Computed values

formula, symmetry, case, functional, remark, result, measured
Ti3Nb2Mn7, "P-3m1, No. 164", -, DFT (r2SCAN), the magnetic order is undecided, maximum magnetic moment on an individual atom 3.00 μ_B; saturation magnetisation μ_0M_s 0.19 T; magnitude of the spin polarization at the Fermi level 35 %, -
Y2FeRu, "I4/mmm, No. 139", "double counting: fixed, bands: r2scan, kelvin: 600", r2SCAN+DMFT at 600 K with a fixed double counting, -, "proportion of states on the magnetic ions at the poorer edge of the DMFT band gap, defined as 0 if the gap is absent or set by a broad band 0.00 %", -
Hf3B, P63/mcm, -, DFT (r2SCAN), -, magnetization M 0.00 μB/atom, -
MnCrOF2, P2/m, -, r2SCAN+U, -, formation energy from the elements -2.46 eV per atom, -
Fe9F31, "R3, No. 146", -, r2SCAN+U, -, magnetization M 0.12 μB/atom, -
Lu2Co15Ru2, "P63/mmc, No. 194", -, DFT (r2SCAN), -, bulk elastic modulus 173 GPa, -
Ta2Se3, P21/m, -, DFT (r2SCAN), -, shear modulus μ 46 GPa; Young's modulus 114 GPa, -
Ge2MoO6, "C2/c, No. 15", -, r2SCAN+U, -, formation energy from the elements -1.85 eV per atom, -
Na4MgWO6, "C2, No. 5", -, r2SCAN+rVV10, -, formation energy from the elements -2.33 eV per atom, -
Ga3VO7, C2, -, DD-r2SCANH with spin-orbit coupling, -, calculated E_gap 5.44 eV, -
Ta2ON2, "Pca21, No. 29", -, DFT (r2SCAN), -, formation energy from the elements -1.81 eV per atom, -
In2Al, "P4/nmm, No. 129", -, DFT (r2SCAN), -, formation energy from the elements 0.02 eV per atom, -
Zr2CrAg, "I4/mmm, No. 139", -, DFT (r2SCAN), -, ρ_calc 7.07 g/cc; formation energy with respect to competing phases 198 meV per atom; cohesive energy of the solid 4.31 eV per atom; DOS at the Fermi level 0.69 per eV per atom, -
Ti3Al2O, P4132, -, PBEsol+DMFT at 600 K with a fixed double counting, -, "proportion of states on the magnetic ions at the poorer edge of the DMFT band gap, defined as 0 if the gap is absent or set by a broad band 0.00 %", -
Ti3Mn3Si2As, "P-62m, No. 189", -, DFT (r2SCAN), -, bulk elastic modulus 123 GPa, -
HfC2O5, "P-1, No. 2", -, r2SCAN+rVV10, -, formation energy from the elements -2.13 eV per atom, -
La2Th3, "I4/mmm, No. 139", (110)-oriented surface, r2SCAN+rVV10, -, specific surface energy 1.13 J m⁻², -
RbInGeCl6, "P-1, No. 2", -, DFT (r2SCAN), -, volume per atom 31.4 Å3/atom, -
Bi5Mn7O18, "P-1, No. 2", (101)-oriented surface, DFT (r2SCAN), -, specific surface energy 0.42 J m⁻², -
SnSi2O5, P-1, -, r2SCAN+rVV10, -, volume per atom 14.0 Å3/atom, -
La2Co2S5, Pnma, -, r2SCAN+rVV10, -, volume per atom 21.2 Å3/atom, -
Ba5CuC2O2, "P2/m, No. 10", -, DFT (r2SCAN), -, volume per atom 32.5 Å3/atom, -
TiPd2Zn, "Fm-3m, No. 225", -, DFT-PBEsol, -, magnetization M 0.00 μB/atom, -
PtHfTeSe6, "P1, No. 1", -, r2SCAN+rVV10, -, volume per atom 26.9 Å3/atom, -
calcite-type manganous carbonate, -, -, r2SCAN+U, -, maximum magnetic moment on an individual atom 4.31 μ_B; saturation magnetisation μ_0M_s 0.00 T; energy advantage of parallel spin alignment over the best alternative arrangement -11 meV per magnetic atom, "ordered moment = 5 μB (calcite, for Mn)"
Ca2Os2O7, Fd-3m, -, DFT (r2SCAN), -, magnetization M 0.00 μB/atom, -
Cs3BiTe3, P213, (221) surface, r2SCAN+rVV10, perhaps lowered by a distortion, specific surface energy 0.27 J m⁻², -
ScNbF7, C2/m, -, r2SCAN+rVV10, -, magnetization M 0.00 μB/atom, -
bixbyite dititanium trioxide, "Ia-3, No. 206", -, hybrid DFT (HSE06), -, calculated minimum direct energy gap 1.71 eV; ρ_calc 4.37 g/cc; formation energy with respect to competing phases 10 meV per atom, Ti2O3 (R-3c): density = 4.56 g/cm³
scandium orthoarsenate (ScAsO4), "I41/a, No. 88", -, DD-r2SCANH with spin-orbit coupling, -, excess of the smallest direct bandgap over the fundamental bandgap at the DD-r2SCANH level 0.24 eV, -
Co7Ni, "Fm-3m, No. 225", -, DFT (r2SCAN), -, magnetization M 1.71 μB/atom, -
LiBiO2, "Cc, No. 9", -, optB86b-vdW, -, volume per atom 14.7 Å3/atom, LiBiO2 (Ibam): volume = 14.51 Å³/atom (diffraction)